DFT results

| Compound | Symmetry | System | experiment | Theory | Remark | Result |
|---|---|---|---|---|---|---|
| monoclinic Cd₂ZnSeTeS | #9 | - | - | HSE | - | formation energy -0.73 eV/atom |
| monoclinic BiRhI₆ | #5 | -2.25% [100] uniaxial strain | - | SevenNet-l3i5+D3(BJ) (machine-learned potential) | - | volume per atom 36.9 Å³ per atom |
| rhombohedral NiAu₂In₄ | #166 | - | - | SevenNet-0 (machine-learned potential) | - | formation energy -0.18 eV/atom |
| orthorhombic In₃P₂As | #25 | - | - | r²SCAN | - | lowest optical phonon frequency at Γ (imaginary shown as negative) 44.87 cm-1; orientation-averaged phonon thermal conductivity at 300 K 34.33 W/(m K); isotropic average of the lattice thermal conductivity tensor at 300 K in the absence of isotopic disorder 34.43 W/(m K) |
| Cd4Pb2Se5Te | P3m1 | at 0.5 GPa | - | mBEEF | - | volume per atom 33.1 Å³ per atom |
| monoclinic Ba₃MgCd₂O₆ | #5 | - | - | CAM-B3LYP | - | polycrystalline shear wave velocity 2.281 km s⁻¹; Debye temperature from elastic wave velocities 286.9 K |
| tetragonal CaCu₂SiS₄ | #121 | -0.8% [100] uniaxial strain | - | RS-DDH | - | computed direct gap Eg,dir 3.366 eV |
| orthorhombic Ru₃Ni₂ | #65 | - | - | r²SCAN | - | bulk elastic modulus 285 GPa |
| hexagonal Pt₆Ge₂S | #189 | - | - | MACE-MPA-0 (machine-learned potential) | doubtful: it relaxed to a cell whose proportions differ from the given one's by over 8%; without LO-TO splitting | highest phonon wavenumber at q = 0 (without LO–TO splitting) 229 cm-1 |
| tetragonal LiSbTe₂ | #99 | - | - | PET-OMat-S (machine-learned potential) | doubtful: the cell is unstable against strain in DFT | single-crystal elastic constant C11 64.26 GPa; single-crystal elastic constant C12 37.29 GPa; single-crystal elastic constant C13 15.96 GPa; single-crystal elastic constant C33 39.05 GPa; single-crystal elastic constant C44 -86.71 GPa |
| triclinic TlCdInI₃Br₃ | #1 | - | - | GGA-PBEsol | - | me* 0.69 mₑ |
| rhombohedral Li₃AuSe₂ | #167 | - | - | G0W0+BSE | - | refractive index at 589 nm including excitonic effects 2.636 |
| tetragonal Y₂AgGa | #123 | - | - | MACE-MPA-0 (machine-learned potential) | - | formation energy -0.49 eV/atom |
| orthorhombic Ta₃TiV₂Cu₂ | #25 | - | - | SevenNet-0 (machine-learned potential) | - | formation energy 0.09 eV/atom |
| rhombohedral NaFeSe₃ | #148 | - | - | LMBJ | - | net spin moment 0.00 Bohr magnetons per atom |
| orthorhombic SnSi₂CGe₂ | #44 | - | - | PET-MAD-S 1.6 (machine-learned potential) | - | bulk elastic modulus 94 GPa |
| Al3InSe4 | Pm-3m | - | - | GGA-PBEsol | without LO-TO splitting | highest phonon wavenumber at q = 0 (without LO–TO splitting) 185 cm-1 |
| cubic LaPtSb | #216 | - | - | r²SCAN | without LO-TO splitting | highest phonon wavenumber at q = 0 (without LO–TO splitting) 152 cm-1 |
| HfTiSe2Te2 | P-3m1 | - | - | r2SCAN+rVV10 | - | volume per atom 26.1 Å³ per atom |
| monoclinic PbSn₄O₉ | #5 | - | - | r²SCAN | without LO-TO splitting | highest phonon wavenumber at q = 0 (without LO–TO splitting) 823 cm-1 |
| orthorhombic SiTe₂ | #72 | - | - | r2SCAN+D3(BJ) | - | volume per atom 34.7 Å³ per atom |
| LiAg3ZrSe4 | P-43m | - | - | SevenNet-l3i5+D3(BJ) (machine-learned potential) | - | bulk elastic modulus 34 GPa |
| VNbWC3 | I4mm | +1% uniaxial strain along [100] | - | r²SCAN | - | density of states N(E) averaged over approximately EF ± 0.2 eV 0.460 states/eV per atom; strain energy 1.516 meV atom⁻¹; uniaxial normal stress (compression negative) 4.691 GPa |
| orthorhombic Rh₅Sn | #65 | - | - | PET-OMAD-S (machine-learned potential) | - | Hill-averaged shear modulus GH 115.1 GPa; isotropic Young's modulus in the Voigt–Reuss–Hill (VRH) scheme 296.5 GPa; ν (Hill average) 0.288; polycrystalline longitudinal sound velocity 5.633 km s⁻¹; polycrystalline shear wave velocity 3.071 km s⁻¹; Debye temperature from elastic wave velocities 419.5 K |
| tetragonal Sc₃RuAg₂ | #123 | -1% [001] uniaxial strain | - | vdW-DF3-opt2 | - | volume per atom 18.3 Å³ per atom |
| CuAu-ordered Ga₀.₅Al₀.₅As | - | - | - | HSE | - | volume per atom 22.9 Å³ per atom |
| hexagonal RbZnSb | #187 | - | - | PET-OMat-S (machine-learned potential) | without LO-TO splitting | highest phonon wavenumber at q = 0 (without LO–TO splitting) 188 cm-1 |
| orthorhombic LaLuAg₂Cu₂Zn₆ | #44 | -0.8% biaxial strain parallel to (010) | - | SevenNet-l3i5 (machine-learned potential) | without LO-TO splitting | highest phonon wavenumber at q = 0 (without LO–TO splitting) 232 cm-1 |
| B3 MgS | - | - | MgS (Fm-3m): highest zone-centre phonon 240 cm⁻¹ (infrared spectroscopy) | SOGGA11 | without LO-TO splitting | highest phonon wavenumber at q = 0 (without LO–TO splitting) 313 cm-1 |
| monoclinic Li₂LuBiTe₄ | #10 | - | - | PET-MAD-S 1.6 (machine-learned potential) | - | bulk elastic modulus 32 GPa |
| rhombohedral CdHg₂Zn₂Se₅ | #160 | - | - | SevenNet-0 (machine-learned potential) | - | Hill-averaged shear modulus GH 14.05 GPa; isotropic Young's modulus in the Voigt–Reuss–Hill (VRH) scheme 38.28 GPa; single-crystal elastic constant C11 68.50 GPa; single-crystal elastic constant C12 36.12 GPa; single-crystal elastic constant C13 32.94 GPa; single-crystal elastic constant C33 76.89 GPa |
| rhombohedral MgCd₃Te₃Se | #160 | - | - | r²SCAN | - | volume per atom 33.1 Å³ per atom |